hexagonal tantalum selenide TaSe2 (No. 194); PBE+D3(BJ); min. optical phonon freq. at Γ (imag. as negative): 18.87 cm^-1
monoclinic GeSi2O6 (No. 5), +1% (001) biaxial strain; HSE06@PBE; calculated band gap E_g: 6.65 eV
rhombohedral indium gallium telluride InGaTe2 (No. 160); r2SCAN+D3(BJ); calculated band gap E_g: 0.29 eV
AlBP2 (P3m1), -2% biaxial strain in the (0001) plane; HSE06@PBE; calculated smallest direct gap: 1.943 eV
Cu2P2S7 (C2/m); MACE-MPA-0 (machine-learned potential) (remark: doubtful: it relaxed to a cell whose proportions differ from the given one's by over 8%); atomic volume: 21.5 Å3/atom
orthorhombic barium strontium titanium oxide BaSrTi2O6 (No. 44), -1.2% strain applied along the [100] axis; PET-MAD-S 1.6 (machine-learned potential); atomic volume: 12.4 Å3/atom
monoclinic CrTeO3F (No. 14); r²SCAN; calculated gap between occupied and unoccupied bands at the sampled k-points (may overestimate the band gap, reported as 0 below 0.1 eV): 2.19 eV
tetragonal cadmium manganese oxide CdMn2O4 (No. 88); LAK (remark: not the ground state); largest atomic spin magnetic moment: 3.762 Bohr magnetons
tetragonal Co-Al compound Co15Al4 (No. 123), -3% biaxial (001) strain at constant perpendicular cell length; SevenNet-l3i5 (machine-learned potential); strain energy E_s: 23.44 meV per atom; ⟨σ_∥⟩ (tension positive): -11.43 GPa
monoclinic lanthanum ruthenium iron silicide La2Ru3Fe3Si4 (No. 10), -0.5% strain applied along the [010] axis; GGA-PBE (remark: doubtful); strain energy E_s: 0.152 meV per atom
C16 Zr2Fe, +0.5% strain applied along the [100] axis; r²SCAN; density of electronic states g(E) within roughly 0.2 eV on either side of the Fermi level: 0.875 states/eV per atom; strain energy E_s: 0.115 meV per atom; uniaxial tensile stress (negative in compression): 0.363 GPa
CsCl-type NiSi; GGA-PBE; atomic volume: 11.4 Å3/atom; vs experimental value: NiSi (Pnma): volume = 12.15 Å³/atom (diffraction)
WMoGe2Si2 (Amm2); r²SCAN; density of electronic states g(E) within roughly 0.4 eV on either side of the Fermi level: 0.137 states/eV per atom
bcc Cr; DFT-LDA (remark: doubtful); atomic volume: 10.8 Å3/atom; vs experimental value: volume = 11.99 Å³/atom (diffraction)
triclinic tantalum vanadium niobium oxide TaVNb2O10 (No. 1), -4.5% (010) biaxial strain; MACE-MPA-0 (machine-learned potential); strain energy E_s: 36.93 meV per atom; ⟨σ_∥⟩ (tension positive): -9.219 GPa
tetragonal Co-Fe-Pt compound Co4FePt3 (No. 139); EAM (force field); min. optical phonon freq. at Γ (imag. as negative): 56.29 cm^-1
Ru2CoSn (Pm-3m); optB88-vdW (remark: doubtful: it includes the strain energy of another functional's geometry); heat of formation: 0.24 eV atom⁻¹
rhombohedral indium aluminum oxide InAlO3 (No. 160); GGA-PBE; elastic tensor component C33: 297.6 GPa; elastic tensor component C44: 102.1 GPa; ν_H: 0.295; longitudinal wave speed c_L in a polycrystal: 7.260 km/s; polycrystalline shear wave velocity: 3.913 km/s; θ_D from elastic constants: 579.0 K
tetragonal strontium calcium ruthenium oxide SrCaRu2O6 (No. 121), +2.4% biaxial (001) strain at constant perpendicular cell length; GGA-PBE; magnetization M: 0.39 μ_B/atom
tetragonal AlVAs2Br2 (No. 119), +3% (001) biaxial strain; r²SCAN (remark: doubtful); density of electronic states g(E) within roughly 0.2 eV on either side of the Fermi level: 1.100 states/eV per atom
monoclinic Al4SbPAs2 (No. 6), +0.75% strain applied along the [001] axis; GGA-PBEsol; lattice constant a: 7.044 Å; cell parameter along the b axis: 4.054 Å; c: 7.097 Å; mass per unit volume: 3.574 g cm⁻³; ⟨d_NN⟩: 2.452 Å; minimum distance from As to its nearest neighbors: 2.452 Å
orthorhombic tin bismuth telluride SnBi2Te4 (No. 66); GFN1-xTB (tight binding); atomic volume: 30.4 Å3/atom
trigonal niobium tungsten vanadium selenide NbWV2Se8 (No. 156), pressure: 6 GPa; PBE+D3(BJ); density of electronic states g(E) within roughly 0.4 eV on either side of the Fermi level: 0.456 states/eV per atom; spin polarization ratio near the Fermi energy: -14.16 %; largest atomic spin magnetic moment: 0.769 Bohr magnetons
TaMoSe4, sheet; GGA-PBEsol; lattice constant a: 3.349 Å; cell parameter along the b axis: 5.811 Å; ⟨d_NN⟩: 2.541 Å; vertical distance between the top and bottom atoms: 3.336 Å